Simulation summary

formula & symmetry & case & functional & remark & computed bandgap [eV] & measured \\
\hline
CoO2 & I4/m & no spin & PBE & - & 0.00 & - \\
NaSbB$_{2}$O$_{6}$ & R$\bar{3}$ & - & r²SCAN & - & 4.45 & - \\
SnTa2O7 & I-4m2 & - & HSE06 & - & 4.27 & - \\
CuBiTe$_{2}$ & P3m1 & - & HSE06 & - & 1.04 & - \\
Al$_{2}$MgLa$_{2}$S$_{7}$ & P2$_{1}$ & - & r²SCAN & - & 3.08 & - \\
zircon-type HoAsO$_{4}$ & - & - & HSE06 & 4f levels left out & 6.27 & - \\
ScTl$_{2}$NaF$_{6}$ & Fm$\bar{3}$m & - & DD-r2SCANH with spin-orbit coupling & - & 7.08 & - \\
SrNa$_{2}$GeO$_{4}$ & P$\bar{4}$2$_{1}$c & - & r²SCAN & - & 4.10 & - \\
ordered Ge$_{0.1}$Si$_{0.9}$C & Cm & - & r²SCAN & - & 2.61 & - \\
ThCr2Si2-type Pd$_{2}$BaAs$_{2}$ & - & - & r²SCAN & - & 0.00 & band gap 0 eV (a metal, no gap) \\
KAc4AsTe4 & R-3m & - & r²SCAN & - & 0.00 & - \\
RhBa$_{2}$ & Fm$\bar{3}$m & - & PBE & - & 0.00 & - \\
Cu3PaTe4 & P-43m & - & HSE06 & - & 1.19 & - \\
La$_{2}$BaO$_{2}$F$_{4}$ & P$\bar{3}$m1 & - & DD-r2SCANH with spin-orbit coupling & - & 7.58 & - \\
xenotime YPO$_{4}$ & I4$_{1}$/amd & - & GW (G₀W₀@r2SCAN) & - & 9.26 & optical gap 8.55 eV (powder, 7 K, exciton peak in VUV luminescence excitation spectrum) \\
Al$_{2}$BaH$_{8}$ & R$\bar{3}$m & - & HSE06 & - & 4.84 & - \\
Cs20K6Si6O25 & R-3 & no spin & r²SCAN & - & 1.35 & - \\
LaF3 & P-3c1 & - & r2SCAN+rVV10 & - & 7.14 & band gap 10.0 eV (approximate) \\
TlSbF$_{8}$ & P2$_{1}$ & - & HSE06 & - & 3.90 & - \\
HfAg$_{2}$Cl$_{6}$ & P$\bar{3}$1m & - & rev-vdW-DF2 & - & 2.42 & - \\
TlLiK$_{2}$Cl$_{6}$ & Fm$\bar{3}$m & - & HSE06 & - & 2.96 & - \\
LaSrNaF$_{6}$ & P3 & - & r²SCAN & - & 7.39 & - \\
AlCuSiTe$_{4}$ & I$\bar{4}$ & - & HSE06 & - & 1.46 & - \\
CaCu2S2 & P-3m1 & - & HSE06 & - & 2.42 & - \\